In experiments on unstrained Co2FeAl (Fm-3m), the saturation moment per atom is 1.35 μB (polycrystal, 4.2 K, SQUID magnetometry). LDA (VWN) predicts that L21 Co2FeAl ((001) biaxial strain, ε = -1%) has a magnetic moment per atom of 1.21 μ_B/atom.